Within r2SCAN+rVV10, Ti2Sn3Se10 (C2/m, monoclinic) is found to have a calculated bandgap energy of 0.00 eV.
GeO2 (P63/mmc) was studied in DFT-LDA, where its calculated bandgap energy equals 3.31 eV. In the lab, GeO2 (rutile, P42/mnm) shows a band gap of 4.68 eV (10 K, optical absorption).
the zinc-blende InP(110) surface (F-43m, cubic) (thickness t = 8.3 Å) was studied in HSE06@PBE, where its calculated bandgap energy equals 1.97 eV. Measurements on bulk InP (sphalerite, F-43m) find a band gap of 1.35 eV (at Γ).
the ordered MnS0.5Se0.5(11-20) surface (P3m1, trigonal) (thickness t = 6.0 Å) was studied in vdW-DF2 (remark: not the ground state), where its calculated bandgap energy equals 0.00 eV.
BiSbTe3 (C2/m, monoclinic) was studied in DFT-LDA, where its calculated bandgap energy equals 0.00 eV.
Within GGA-PBE, the Ti3WCN(010) surface (Imm2, orthorhombic) (thickness t = 6.4 Å) is found to have a calculated bandgap energy of 0.00 eV.
Within LAK, NiSi2 (Fm-3m, cubic) is found to have a calculated bandgap energy of 0.00 eV.
InAlGa2PAs3 (Pm) was studied in HSE06@PBE, where its calculated bandgap energy equals 1.49 eV.
ordered AlP0.8As0.2 (Imm2, orthorhombic) was studied in HSE06@PBE, where its calculated bandgap energy equals 2.13 eV.
Within GGA-PBEsol, the (110) surface of LuYOsAg (F-43m) (4.8 Å film) is found to have a calculated bandgap energy of 0.00 eV.
Within optB86b-vdW, the pyrite-type SiP2(001) surface (thickness t = 8.5 Å) is found to have a calculated bandgap energy of 0.00 eV. Experiment gives bulk SiP2 (Pnma) an optical gap of 2.06 eV (5.5 K, A-exciton photoluminescence).
Within GW (G0W0 from PBE), ordered AlSb0.75P0.25 (P-43m, cubic) is found to have a calculated bandgap energy of 1.34 eV.
The (110) surface of L10 FeNi (P4/mmm) (8.7 Å film) was studied in WC, where its calculated bandgap energy equals 0.00 eV.
A (111) thin film of Cd (ca. 13 Å thick, outermost cadmium exchanged for antimony) was studied in rSCAN, where its calculated bandgap energy equals 0.00 eV.
Within GGA-PBE, the CaNi2As2(100) surface (I4/mmm, tetragonal) (thickness t = 8.2 Å) is found to have a calculated bandgap energy of 0.00 eV. Experimentally, bulk CaNi2As2 (I4/mmm) has a band gap of 0 eV (a metal, no gap).
the Y2TeO6(10-11) surface (R-3, rhombohedral) (thickness t = 4.9 Å) was studied in HSE06@PBE, where its calculated bandgap energy equals 4.68 eV.
Within GGA-PBEsol, a (110) thin film of Sn (ca. 10 Å thick, outermost tin exchanged for silicon) is found to have a calculated bandgap energy of 0.00 eV.
Within GGA-PBE, a (010) thin film of ordered Ni2Ge0.5Si0.5 (~10 Å thick, indexed on the ordered crystal's axes) is found to have a calculated bandgap energy of 0.00 eV.
Within DFT-LDA, Bi2Te2Se (R-3m, rhombohedral) is found to have a calculated bandgap energy of 0.00 eV. Experiment gives it a band gap of 0.3 eV.
Within GW (G0W0 from PBE), WMo3S2Te6 (Pm, monoclinic) is found to have a calculated bandgap energy of 0.87 eV.
Within HSE06@PBE, the (110) surface of diamond (C) (d_slab = 20.1 Å, hydrogen termination) is found to have a calculated bandgap energy of 2.68 eV. When bulk C (diamond, Fd-3m) is measured, the band gap is 5.45 eV.
Within GGA-PBE, YTaGa2As2 (F222, orthorhombic) is found to have a calculated bandgap energy of 0.00 eV.
A 2D sheet of ZrTe2 was studied in WC, where its calculated bandgap energy equals 0.00 eV.
A 2D sheet of PtTe (R-3m, rhombohedral) (1L nanosheet) was studied in PBE+D3(BJ), where its calculated bandgap energy equals 0.00 eV. Experimentally, bulk PtTe (R-3m) has a band gap of 0 eV (a metal, no gap).
Within HSE06@PBE, ordered W0.5Mo0.5Se2 (Cc, monoclinic) is found to have a calculated bandgap energy of 1.26 eV. Experimentally, W0.5Mo0.5Se2 (monolayer, P63/mmc) has an optical gap of 1.65 eV (monolayer, 12 K, photoluminescence).
InGaO3 (Cm, monoclinic) was studied in r2SCAN+D3(BJ), where its calculated bandgap energy equals 1.79 eV. Measurements on InGaO3 (β-Ga2O3 type, C2/m) find a band gap of 3.3 eV (approximate).
Within HSE06@PBE, a 2D sheet of InGaSSe (R3m, rhombohedral) (2 monolayers) is found to have a calculated bandgap energy of 1.97 eV.
Within MS2, the CeRh2P2(100) surface (P4/nmm, tetragonal) (thickness t = 8.2 Å) is found to have a calculated bandgap energy of 0.00 eV.
Al2InAs3 (Cmc2_1, orthorhombic) was studied in mBJ, where its calculated bandgap energy equals 2.04 eV.
Within LDA+SOC, HfTe2 (P-3m1, trigonal) is found to have a calculated bandgap energy of 0.00 eV.
Within HSE06@PBE, Cs2Au2I3Br3 (Fmm2, orthorhombic) is found to have a calculated bandgap energy of 1.03 eV.
hexagonal LiZnSb (P63mc) was studied in HSE06@PBE, where its calculated bandgap energy equals 0.93 eV.